| Crystal | Space group | Case | measured | Method | Atomic volume [Å3/atom] |
|---|---|---|---|---|---|
| Pb₂SiC | Pmm2, no. 25 | under uniaxial strain of -1.2% in the [001] direction | - | rev-vdW-DF2 | 23.3 |
| PtNiTe₂ | R3m, no. 160 | (0001)-plane biaxial strain: +0.8% | - | PBEsol | 20.8 |
| MoPF | P6̄m2, no. 187 | - | - | rev-vdW-DF2 | 14.9 |
| Sr₃PbF₈ | Pm3̄m, no. 221 | - | - | SevenNet-0 (machine-learned potential) | 17.0 |
| rhombohedral LaAlO3 | R-3c | - | volume 11.05 Å³/atom (diffraction) | r2SCAN | 10.9 |
| rutile TiO₂ | P4₂/mnm, no. 136 | (100)-plane biaxial strain: -1.2% | unstrained TiO2 (P42/mnm): volume 10.41 Å³/atom (diffraction) | PBEsol | 10.3 |
| Nb₄MnC₂S₄ | P2/m, no. 10 | - | - | MACE-MPA-0 (machine-learned potential) | 15.2 |
| α-Ta | - | - | volume 18.01 Å³/atom (diffraction) | optB86b-vdW | 18.0 |